At the DFT (LDA) level, CdGe2HfO5 [P3m1] (remark: doubtful: it includes the strain energy of another functional's geometry) shows an E_f of -1.83 eV atom⁻¹.

In the lab, unstrained OsP2 (Pnnm) shows a volume of 14.45 Å³/atom (120 K, diffraction). According to DFT-PBEsol, marcasite-type OsP2 [Pnnm] (+1.6% uniaxial strain along [010]) has a mean atomic volume of 14.7 Å3/atom.

In experiments on InP (F-43m), the bulk modulus is 72.5 GPa. According to PBEsol+D3, zincblende InP has a bulk modulus B of 67 GPa.

At the DFT-PBEsol level, Hg2PF [R3m] (at 4.5 GPa) shows an average DOS within approximately ±0.2 eV of the Fermi level of 0.161 states/eV per atom.

According to DFT-PBEsol, Ni2InSb [Fm-3m] has an average DOS within approximately ±0.2 eV of the Fermi level of 0.524 states/eV per atom, an average Fermi velocity of 4.731 10⁵ m/s, a VRH shear modulus G of 8.87 GPa, a polycrystalline Young's modulus (Hill) of 25.99 GPa, an elastic stiffness coefficient c11 of 146.0 GPa and an elastic stiffness coefficient c12 of 113.3 GPa.

At the DFT (r2SCAN) level, TaWMoN3 [P3m1] (+2% biaxial strain in the (0001) plane) shows a calculated band-gap energy of 0.00 eV.

At the DFT-PBE level, Lu4AlNbO10 [Cc] (-3.6% biaxial strain in the (100) plane, other dimensions held) (remark: doubtful) shows an electron effective mass m* of 4.79 m_0.

At the PET-MAD-S 1.6 (machine-learned potential) level, ordered Ta0.5Nb0.5N [Pmmn] shows an E_f of -1.12 eV atom⁻¹.

According to DFT-PBEsol, ilmenite CdSnO3 [R-3] has a relative total energy (R32 phase taken as zero) of -41.57 meV per atom.

When SiC (3C, F-43m) is measured, the smallest direct gap is 6.0 eV (298 K). According to DFT (r2SCAN), 2H-SiC [P63mc] (started as wurtzite) has a calculated Eg^dir of 4.486 eV.

At the PBE+U level, RbBaNiO3 [Cmce] shows an E_f of -1.85 eV atom⁻¹.

At the DFT-PBEsol level, Zr2Au2In [P4/mbm] shows a mean atomic volume of 20.1 Å3/atom.

According to DFT-PBEsol, Cu2InAlO4 [C2/m] (remark: doubtful) has a direction-averaged hole mass mh (harmonic mean) of 2.959 m_0.

At the DFT (r2SCAN) level, Ga5AlP6 [C222] (-2.4% biaxial strain in the (001) plane) shows a direction-averaged hole mass mh (harmonic mean) of 0.255 m_0, an energy relative to the unstrained structure of 11.45 meV per atom and an average in-plane normal stress (+ tensile, − compressive) of -3.876 GPa.

At the PBE+U level, LiCoFeF6 [P321] shows a largest local magnetic moment (spin contribution) of 4.420 μB.

At the DFT-PBEsol level, ZrSi5N8 [I-4] (on the lattice of GeSi5N8) shows a mean nearest-neighbour (NN) spacing of 1.728 Å and a mean Zr-site bond distance (CN = 4) of 1.961 Å.

At the DFT-PBEsol level, IrCo2Ni [P21/m] shows a mean atomic volume of 11.5 Å3/atom.

When HgS (P3121) is measured, the volume is 23.55 Å³/atom (diffraction). According to BLYP, HgS [P3121] has a mean atomic volume of 22.7 Å3/atom.

At the DFT-PBE level, BaSrHf2O6 [P4/mmm] (+0.8% biaxial strain in the (110) plane) shows a direction-averaged hole mass mh (harmonic mean) of 1.173 m_0.

Measurements on Ge (Fd-3m) find a shear modulus of 54.5 GPa (isotropic aggregate from single-crystal elastic constants) and a Young's modulus of 138 GPa. According to DFT-PBE, simple cubic Ge [Pm-3m] (remark: doubtful: the k-mesh, or the interpolation on it, may be too coarse) has a VRH shear modulus G of 24.32 GPa, a polycrystalline Young's modulus (Hill) of 65.34 GPa, an elastic stiffness coefficient c11 of 155.9 GPa and an elastic stiffness coefficient c12 of 26.12 GPa.

According to PET-OMat-S (machine-learned potential), Zr3Si3N8 [R3] (+2.4% biaxial strain in the (0001) plane, other dimensions held) has an energy relative to the unstrained structure of 13.12 meV per atom and an average in-plane normal stress (+ tensile, − compressive) of 7.309 GPa.

Experiment gives AlPO4 (P3221) a volume of 12.86 Å³/atom (diffraction). At the DFT-PBE level, α-AlPO4 shows a mean atomic volume of 13.7 Å3/atom.

Experimentally, KNbO3 (orthorhombic, Amm2) has a bulk modulus of 143 GPa (300 K, isothermal, Murnaghan fit to 12 GPa, high-pressure X-ray diffraction). According to MACE-MPA-0 (machine-learned potential), rhombohedral KNbO3 [R3m] has a bulk modulus B of 95 GPa.

At the DFT-PBEsol level, MgCd3S2Se2 [Amm2] (+1.2% biaxial strain in the (010) plane) shows a longest Se–neighbour distance in the first coordination sphere of 2.626 Å and a perpendicular strain ε⊥ along the (010) normal of -1.182 %.

Experimentally, SnS2 (P-3m1) has a band gap of 2.3 eV (hexagonal). At the HSE06+D3(BJ) level, 2H-SnS2 [P-3m1] shows a calculated band-gap energy of 2.09 eV.

In experiments on unstrained VN (NaCl type, Fm-3m), the band gap is 0 eV (a metal, no gap). According to revPBE, VN [P-6m2] (on the lattice of NbN) has a calculated band-gap energy of 0.00 eV.

According to DFT (r2SCAN), CsRbI2 [P-3m1] has a lowest zone-center optical phonon frequency (negative if imaginary) of 45.17 cm-1.

At the DFT-PBE level, Mg3CdHg2Te6 [Pm] shows an E_f of -0.56 eV atom⁻¹.

According to DFT-PBE, Co2PdNi [Cmmm] (remark: doubtful: it includes the strain energy of another functional's geometry) has an E_f of 0.10 eV atom⁻¹.

At the optB88-vdW level, TaMoSe2Te2 [P-6m2] (-2.4% uniaxial strain along [1-100]) shows an average DOS within approximately ±0.2 eV of the Fermi level of 0.575 states/eV per atom, an energy relative to the unstrained structure of 5.541 meV per atom and a stress along the uniaxial loading direction (positive for tension) of -2.942 GPa.

According to DFT-PBEsol, δ1-MoN (-2% uniaxial strain along [1-100]) has an average strain perpendicular to the loading direction of 0.458 %.

At the LDA (VWN) level, L11 PtCu (+1% uniaxial strain along [0001]) shows an average DOS within approximately ±0.2 eV of the Fermi level of 0.436 states/eV per atom and an average Fermi velocity of 7.386 10⁵ m/s.